Simulation summary

## Ba2InO3F (P4/nmm)
r2SCAN results
r²SCAN energy gap without spin-orbit interaction: 2.83 eV
experimental value: band gap = 4.28 eV (powder, diffuse reflectance)

## BaAgInP2 (No. 12)
r2SCAN results
r²SCAN energy gap without spin-orbit interaction: 0.36 eV